Simulation summary

Within GGA-PBE, orthorhombic AsCuMn (Pmm2) (biaxially strained by +1% in the (001) plane, cell otherwise fixed) is found to have a density of states within about 0.2 eV of the Fermi level of 0.604 states/eV per atom, a spin polarisation near the Fermi level of 12.39 % and a largest spin moment on one atom of 3.230 μB. In the lab, AsCuMn (Pnma) shows an ordered moment of 4.3 μB (for Mn, give or take 0.2, at 6 K, by neutron diffraction, on a single crystal of Cu₀.₉₈Mn₀.₉₆As).
tetragonal AuI6InRb2 (P4/mmm) was studied in GGA-PBE, where its volume equals 42.6 Å³/atom.
Within PW91, monoclinic ordered Ga0.5Al0.5As (Cm) (under uniaxial strain of -1.6% in the [100] direction) is found to have a hole mass (harmonic mean over directions) of 0.165 m_e.
Within MACE-MPA-0 (machine-learned potential), tetragonal CdPbSe2 (I4/mcm) (remark: without LO-TO splitting) is found to have a top optical phonon of 161 cm-1.
Within MS2, tetragonal MoPd3Si3W2 (I4mm) is found to have a density of states within about 0.2 eV of the Fermi level of 0.833 states/eV per atom.
Within HSEsol, tetragonal MnO4Sr2 (I4/mmm) (+1.6% (001) biaxial strain) is found to have a largest spin moment on one atom of 2.954 μB. Experimentally, unstrained MnO4Sr2 (K2NiF4 type, I4/mmm) has an ordered moment of 2.42 μB (for Mn, along c, neutron diffraction).
Within GGA-PBEsol, orthorhombic O6SnSr2Zr (Pmm2) (remark: doubtful) is found to have a hole mass (harmonic mean over directions) of 1.356 m_e.
tetragonal ordered KTa0.5Nb0.5O3 (P4/mmm) was studied in r²SCAN, where its bulk modulus equals 203 GPa.
SnWO5 (Pm) was studied in RPBE, where its computed smallest direct gap equals 0.960 eV.
trigonal Cd2HgS2Se (P3m1) was studied in PET-OMat-S (machine-learned potential), where its lowest optical phonon at the zone centre (negative if imaginary) equals 27.09 cm⁻¹.
orthorhombic GeNi (Pnma) (+1.6% (001) biaxial strain) was studied in GGA-PBE, where its volume equals 13.9 Å³/atom. In experiments on unstrained GeNi (Pnma), the volume is 13.40 Å³/atom (diffraction).
Within PET-OMat-S (machine-learned potential), monoclinic AuIn4Sb5 (Cm) is found to have a bulk modulus of 39 GPa.